Computed values

When the Os(Se) defect in Au2O10Se3 in Cmc21, no. 36 is calculated with r²SCAN+rVV10, against HSE06's band edges, the donor depth below Ec is 0.55 eV, the ionisation energy of the defect's deepest level with respect to the closer band edge is 0.57 eV, the defect emission peak energy is 1.68 eV and the classical carrier capture barrier ΔEb is 1.69 eV.

We ran r²SCAN on a (0001) slab of Ca2LiPd3 in R-3m, no. 166 and found that its γ_surf is 0.97 J m⁻².

When GaAsO4 (gallium orthoarsenate) in Cmmm, no. 65 is calculated with HSE, the calculated band-gap energy is 2.82 eV.

We ran r²SCAN on LiY4Zn3 in I4/mmm, no. 139 and found that its ρ_calc is 5.00 g/cm3, its energy above the convex hull of competing phases is 20 meV/atom, its atomization energy per atom is 3.08 eV atom⁻¹ and its DOS at EF is 1.06 per eV per atom.

When a (121) slab of Fe4Ga in I4/m, no. 87 is calculated with r²SCAN, the γ_surf is 1.98 J m⁻².

We ran r²SCAN on a (10-10) slab of Au2Cd3 in R-3m, no. 166 and found that its γ_surf is 0.70 J m⁻².

When CuGeAsTe in Pca21 is calculated with HSE, the calculated minimum direct band gap is 0.37 eV and the calculated Eg (with SOC) is 0.25 eV.

When Hf4Cd2N in Fd-3m is calculated with r²SCAN+rVV10, the enthalpy of formation is -0.53 eV atom⁻¹.

When CCa4Ge7O28Zr4 in P1, no. 1 is calculated with HSE, the volume is 13.0 Å3/atom.

We ran r²SCAN with the RPA's correction on a neutral N vacancy in HfZr4N6 in C2/m and found that its nitrogen vacancy energy E_vac with the random-phase approximation (RPA) correction is 3.59 eV.

We ran r²SCAN on 9R-BaRuO3 in R-3m and found that its volume is 13.8 Å3/atom. As measured, it has a volume of 13.78 Å³/atom (diffraction).

We ran r²SCAN on a (201) slab of olivine-type Mg2S4Si and found that its γ_surf is 0.53 J m⁻².